crystal, symmetry, case, functional, remark, result, experiment
Fe2Pt2PdNi3, Pmm2, -3% uniaxial strain along [001], GGA-PBEsol, -, electronic density of states near the Fermi level (within about 0.2 eV) 0.880 states/eV per atom; spin polarisation near the Fermi level -56.90 %; maximum local spin moment 3.039 μB; strain energy per atom 6.437 meV atom⁻¹; longitudinal stress in uniaxial tension (+) or compression (−) -5.116 GPa, -
Ni3Fe2Mn, P4/mmm, +1% biaxial strain in the (001) plane, rSCAN, -, magnetization M 1.82 Bohr magnetons per atom, -
MoWS2Se2, P-6m2, -2% uniaxial strain along [1-100], GW (G₀W₀@PBE), doubtful, calculated bandgap 1.24 eV, "MoWS2Se2 (alloy, P63/mmc): optical gap 1.74 eV (nanostructure, UV-Vis absorbance)"
Cs2LiInCl6, P4/mmm, "+1.6% biaxial strain in the (001) plane, other dimensions held", GGA-PBEsol, -, direction-averaged hole mass m_h (harmonic mean) 1.858 m_e; strain energy per atom 2.185 meV atom⁻¹; avg. in-plane stress (+ = tension) 1.024 GPa, -
Ti3Zr4VSi8, Pm, -, DFT-LDA, -, electronic density of states near the Fermi level (within about 0.4 eV) 0.463 states/eV per atom, -
Sc2Ge3Te6, R3m, +1% biaxial strain in the (0001) plane, DFT-LDA, -, electronic density of states near the Fermi level (within about 0.4 eV) 0.253 states/eV per atom; strain energy per atom 1.510 meV atom⁻¹; avg. in-plane stress (+ = tension) 0.856 GPa, -
TiW2HfO8, Pmmm, "-2.4% biaxial strain in the (010) plane, other dimensions held", r²SCAN, -, electronic density of states near the Fermi level (within about 0.4 eV) 0.535 states/eV per atom; strain energy per atom 28.35 meV atom⁻¹; avg. in-plane stress (+ = tension) -17.28 GPa, -
Cu2CdMgO4, Pm, -, GGA-PBE, doubtful: the cell isn't fully relaxed, volume per atom 13.1 A^3/atom, -
Mo2Nb2Se5Te3, Pm, "+1.6% uniaxial strain along [001], other dimensions held", PBE+D3(BJ), -, electronic density of states near the Fermi level (within about 0.4 eV) 0.450 states/eV per atom; strain energy per atom 0.845 meV atom⁻¹; longitudinal stress in uniaxial tension (+) or compression (−) 0.782 GPa, -
HfYC4, Pmmm, +0.5% biaxial strain in the (001) plane, PET-OMat-S (machine-learned potential), -, volume per atom 10.6 A^3/atom, -
GaZrHf, Ima2, -, PET-OMAD-S (machine-learned potential), -, VRH shear modulus G 53.14 GPa; Young's modulus E in the Hill approximation 136.6 GPa, -
TiMnO2Br2, -, 2D form, RPBE, doubtful, electron work function 5.50 eV, -
NiCoMn2Sb2, R3m, -0.8% biaxial strain in the (11-20) plane, GGA-PBE, -, perpendicular strain ε_⊥ along the (11-20) normal 0.683 %, -
Sn2Au3Ag3, P-6m2, on the lattice of Ag3Cu3Sn2, r²SCAN+rVV10, -, electronic density of states near the Fermi level (within about 0.2 eV) 0.221 states/eV per atom, -
Ga3AlP4, P-43m, "+3% biaxial strain in the (001) plane, other dimensions held", GFN1-xTB (tight binding), -, lowest q = 0 optical phonon frequency ν_opt (minus sign if imaginary) 92.97 1/cm, -
Mo2SSe3, -, "2D form, -0.75% biaxial strain in its plane", r²SCAN, -, electron effective mass 0.53 m_e, -